Within DFT (r2SCAN), the (110) surface of MnP-type PdSi in Pnma (8.7 Å film) is found to have a work function φ of 4.63 eV.
Within DFT (r2SCAN), As substituting for Se in Zn4S3Se in P63mc (1 in 6) is found to have a unit-cell edge length a of 3.847 Å, a lattice parameter c of 25.36 Å, a mean distance between the dopant and its 4 nearest neighbours of 2.386 Å and a per-atom volume change ΔV/V$_{0}$ of -0.108 %.
Within DFT (r2SCAN), a neutral S-site vacancy (site 2 of 6) in trigonal ordered Cd$_{0.875}$Hg$_{0.125}$S$_{0.75}$Te$_{0.25}$ in P3m1 (supercell size: 48 atoms) is found to have an average outward relaxation of the first-neighbor shell around the defect of -0.371 Å and a maximum host-atom displacement of 0.939 Å.
Na3AgAu2C6 in C2/m was studied in HSEsol, where its electron band mass equals 0.29 mₑ.
Within hybrid DFT (HSE06), Se substituting for Te in monoclinic O$_{6}$PdSr$_{2}$Te in C2/m (doped with 25% selenium) is found to have a calculated largest eigenvalue gap in the neighborhood of the Fermi level of 2.870 eV and a calculated electronic gap between occupied and empty levels of 2.870 eV.
A neutral Nb antisite on the Te site in tetragonal Nb$_{2}$Te in P4/nmm (supercell size: 24 atoms) was studied in DFT (LDA), where its mean density of states in a window of roughly ±0.4 eV centred on E$_{F}$ equals 0.720 states/eV per atom.
Within DFT (PBEsol), the (11$\bar{2}$0) surface of rhombohedral BaPdZn$_{2}$ in R3m (slab thickness = 6.6 Å) is found to have a mean density of states in a window of roughly ±0.2 eV centred on E$_{F}$ of 0.545 states/eV per atom.
orthorhombic Al$_{2}$Fe in Fddd was studied in DFT (r2SCAN), where its calculated electronic gap between occupied and empty levels equals 0.363 eV.
Within HSEsol, the (10$\bar{1}$1) surface of hexagonal B$_{2}$Mg (slab thickness = 10.6 Å) is found to have a mean density of states in a window of roughly ±0.2 eV centred on E$_{F}$ of 0.188 states/eV per atom.
Within mBEEF, the (10$\bar{1}$1) surface of rhombohedral Ag$_{4}$In in R$\bar{3}$m (slab thickness = 7.7 Å) is found to have a mean density of states in a window of roughly ±0.2 eV centred on E$_{F}$ of 0.332 states/eV per atom.
monoclinic Fe$_{2}$Ni$_{5}$Pt$_{2}$ in C2/m was studied in EAM (force field), where its V/N equals 11.6 Å^3/atom.
Si substituting for Ge in tetragonal Ge$_{2}$IrMgSr in I$\bar{4}$m2 (1/10 substitution) was studied in DFT (r2SCAN), where its unit-cell edge length a equals 4.234 Å, its lattice parameter c equals 11.21 Å, its mean distance between the dopant and its 5 nearest neighbours equals 2.522 Å and its per-atom volume change ΔV/V$_{0}$ equals -0.523 %.
A 2D sheet of rhombohedral HgSe$_{2}$Sn in R3m (2 monolayers) was studied in r2SCAN+D3(BJ), where its cleavage energy equals 0.38 J m-2.
Within hybrid DFT (HSE06), HfMn2Al4 in I4/mmm is found to have a magnetization M of 0.84 μB per atom.
The (010) surface of orthorhombic Ag$_{4}$AlAu in Cmmm (slab thickness = 18.8 Å) was studied in r2SCAN+SOC (remark: doubtful: it includes the strain energy of another functional's geometry), where its surface formation energy equals 1.12 J m-2.
The (010) surface of monoclinic ordered Mg$_{0.25}$Zn$_{0.75}$Se$_{0.25}$Te$_{0.75}$ in Cm (slab thickness = 4.3 Å) was studied in hybrid DFT (HSE06), where its calculated E$_{gap}$ equals 3.58 eV.
Within r2SCAN+rVV10, Y substituting for Sc in orthorhombic LaLuO$_{6}$Sc$_{2}$ in Imm2 (1/6 substitution) is found to have a calculated largest eigenvalue gap in the neighborhood of the Fermi level of 4.398 eV and a calculated electronic gap between occupied and empty levels of 4.398 eV.
tetragonal Ga$_{2}$La$_{2}$Sn in P4/mbm was studied in DFT (LDA), where its mean density of states in a window of roughly ±0.4 eV centred on E$_{F}$ equals 0.592 states/eV per atom.
Within DFT (r2SCAN), the (110) surface of cubic Ni in Fm$\bar{3}$m (slab thickness = 7.3 Å) (remark: doubtful: it includes the strain energy of another functional's geometry) is found to have a surface formation energy of 2.50 J m-2. Experimentally, Ni (Fm-3m) has a mean surface energy of 2.28 J/m².
Within MS1, orthorhombic As$_{3}$Pd$_{2}$Sr$_{3}$ in Cmcm is found to have a mean density of states in a window of roughly ±0.4 eV centred on E$_{F}$ of 0.354 states/eV per atom.
Within BLYP, the (100) surface of orthorhombic ordered Cd$_{0.8}$Hg$_{0.2}$S$_{0.2}$Se$_{0.8}$ in Imm2 (slab thickness = 4.3 Å) is found to have an ionisation energy of 5.50 eV.
A neutral S-site vacancy (site 2 of 2) in a sheet of Br$_{2}$S$_{2}$Zr (30-atom supercell, elemental reference states) was studied in SevenNet-l3i5+D3(BJ) (machine-learned potential), where its ΔE$_{f}$ equals 0.61 eV.
A 2D sheet of ClSbSe was studied in r2SCAN+D3(BJ) (remark: doubtful), where its ionisation energy equals 5.99 eV.
Within HSE12s, the (110) surface of tetragonal AlN in P4$_{2}$/mnm (slab thickness = 9.4 Å) is found to have a calculated minimum vertical band gap of 3.692 eV. When AlN (F-43m) is measured, the smallest direct gap is 5.93 eV (film, spectroscopic ellipsometry).